First-principles data

Experiment gives CuCl (P63mc) a = 3.91, c = 6.42 Å (diffraction). Experiment gives CuCl (nantokite, F-43m) a density of 4.136 g/cm³ (synthetic). DFT-r2SCAN gives wurtzite CuCl a length of lattice vector a of 3.760 Å, a c of 6.277 Å, a ρ of 4.278 g/cc and a mean nearest-neighbour distance of 2.296 Å.
PBE+U gives GeFe4O7 (space group P3) an enthalpy of formation of -1.69 eV/atom.
DFT-PBE gives the barium aluminum zirconium oxide BaAl2ZrO6 (space group R32) (remark: doubtful: it includes the strain energy of another functional's geometry) an enthalpy of formation of -2.81 eV/atom.
DFT-PBEsol gives H2CdGeO4 (space group Pm) (+1% biaxial strain in the (001) plane) a CBM effective mass of 0.25 m_0.
MS2 gives B2 CsCl (remark: doubtful) a direction-averaged hole mass mh (harmonic mean) of 1.533 m_0.
PBE+U gives CoV2P4O14 (space group P-1) an enthalpy of formation of -2.56 eV/atom.
DFT-PBEsol predicts that the cesium gold copper oxide Cs6AuCuO2 (space group P-6m2) (+0.5% biaxial strain in the (0001) plane) has a length of lattice vector a of 7.771 Å, a ρ of 4.978 g/cc, a mean nearest-neighbour distance of 2.986 Å, a shortest bond length from Cs to its first coordination sphere of 2.760 Å and a distance from Cs to its farthest first-shell neighbor of 2.761 Å.
DFT (LDA) predicts that the hafnium niobium oxide HfNb2O6 (space group P-3m1) (remark: doubtful: it includes the strain energy of another functional's geometry) has an enthalpy of formation of -3.24 eV/atom.
In experiments on unstrained SiC (4H, P63mc), the electronic permittivity is 6.78 (along c). DFT-PBEsol gives 4H-SiC (-2.4% uniaxial strain along [0001]) a minimum optical phonon frequency ω_min at the Γ point (imaginary modes negative) of 188.4 cm-1 and a mean clamped-ion dielectric constant of 7.165.
DFT-PBEsol predicts that RuNiCuAl3 intermetallic (space group Cmcm) (remark: without LO-TO splitting) has a highest Γ-point phonon frequency of 405 cm-1.
DFT-PBE gives the barium lead zinc sulfide BaPb7Zn4S12 (space group Pm) a CBM effective mass of 0.30 m_0.
DFT-PBEsol gives InAlAs2 (space group P3m1) (+3.6% uniaxial strain along [0001]) a volume per atom of 26.0 Å³ per atom.
DFT-r2SCAN predicts that Ag2CuAl2 intermetallic (space group Immm) has a DOS near EF (about ±0.2 eV) of 0.285 states/eV per atom.
DFT (LDA) gives ScAg4 intermetallic (space group I4/m) (on the lattice of ScCd4) a density of states at the Fermi level of 0.468 states/eV per atom.
rVV10 gives Y2Ge2O5 (space group P-3m1) (remark: without LO-TO splitting) a highest Γ-point phonon frequency of 460 cm-1.
Experiment gives MgCo6P4 (P-6m2) a volume of 11.62 Å³/atom (diffraction). DFT-PBEsol gives the magnesium cobalt phosphide MgCo6P4 (space group P-6m2) a volume per atom of 11.0 Å³ per atom.
In the lab, unstrained Au (Fm-3m) shows a volume of 16.88 Å³/atom (293 K, diffraction). DFT-r2SCAN predicts that fcc Au (-2.25% biaxial strain in the (001) plane) has a volume per atom of 17.4 Å³ per atom.
vdW-DF-C09 gives Bi2Sb2Se3Te3 (space group Cm) a volume per atom of 30.5 Å³ per atom.
DFT-PBE predicts that Pt2Bi intermetallic (space group P4/nmm) (+1% biaxial strain in the (100) plane) has a c of 7.535 Å, a ρ of 16.50 g/cc, a mean nearest-neighbour distance of 2.827 Å, a shortest bond length from Pt to its first coordination sphere of 2.789 Å, a distance from Pt to its farthest first-shell neighbor of 2.979 Å and a lattice strain perpendicular to the (100) planes of -1.730 %.
DFT-PBE predicts that the hafnium nickel germanide HfNiGe2 (space group Pmn2_1) (+1.2% uniaxial strain along [001]) has a DOS near EF (about ±0.2 eV) of 0.391 states/eV per atom.
As measured, ZnS (P63mc) has a density of 4.09 g/cm³ (wurtzite 2H, X-ray density) and a = 3.819, c = 6.247 Å (wurtzite). DFT-PBEsol predicts that wurtzite ZnS has a ρ of 4.199 g/cc, a mean nearest-neighbour distance of 2.321 Å, a length of lattice vector a of 3.785 Å, a c of 6.212 Å and a ⟨dNN⟩ (S site, 4-fold coordination) of 2.322 Å.
PET-OMat-S (machine-learned potential) gives NiPt intermetallic (space group P-6m2) (+3.6% uniaxial strain along [0001]) an E_strain of 12.56 meV atom⁻¹ and a longitudinal stress in uniaxial tension (+) or compression (−) of 8.204 GPa.
As measured, CdIn2O4 (Fd-3m) has a volume of 13.75 Å³/atom (diffraction). PET-MAD-S 1.6 (machine-learned potential) predicts that spinel CdIn2O4 has a volume per atom of 13.9 Å³ per atom.
DFT-PBE gives Mg4AlNbO8 (space group I-4) a static dielectric constant κ of 8.2.
r2SCAN+rVV10 gives WS3 (space group P4/ncc) a computed band-gap energy of 0.95 eV.
Experimentally, CsF (Fm-3m) has a volume of 27.11 Å³/atom (diffraction). DFT-PBE predicts that NaCl-type CsF has a volume per atom of 28.5 Å³ per atom.
PBE+SOC predicts that Ag2CuIn intermetallic (space group Pmm2) has a DOS near EF (about ±0.2 eV) of 0.336 states/eV per atom.
DFT-PBE gives Sc5AlIn2N8 (space group P2) (-0.75% biaxial strain in the (001) plane) a direction-averaged hole mass mh (harmonic mean) of 0.521 m_0.
DFT-r2SCAN predicts that HgZn2SeTe2 (space group P3m1) (+1.5% biaxial strain in the (10-10) plane) (remark: without LO-TO splitting) has a highest Γ-point phonon frequency of 207 cm-1.
As measured, unstrained SiO2 (P3221) has a volume of 12.56 Å³/atom (298 K, diffraction). non-SCC DFTB (tight binding) predicts that alpha-quartz SiO2 (space group P3_221) (+0.5% biaxial strain in the (0001) plane) has a volume per atom of 12.4 Å³ per atom.
DFT-PBE predicts that the strontium gallium tantalum nitride Sr2GaTaN4 (space group P4mm) (remark: doubtful: it includes the strain energy of another functional's geometry) has an enthalpy of formation of -1.08 eV/atom.
DFT-PBEsol predicts that the hafnium titanium iridium silicide HfTiIr2Si4 (space group Pm) (+2% biaxial strain in the (001) plane) has a length of lattice vector a of 4.781 Å, a cell parameter along the b axis of 3.942 Å, a c of 6.257 Å, a ρ of 10.18 g/cc, a mean nearest-neighbour distance of 2.445 Å and a shortest bond length from Si to its first coordination sphere of 2.423 Å.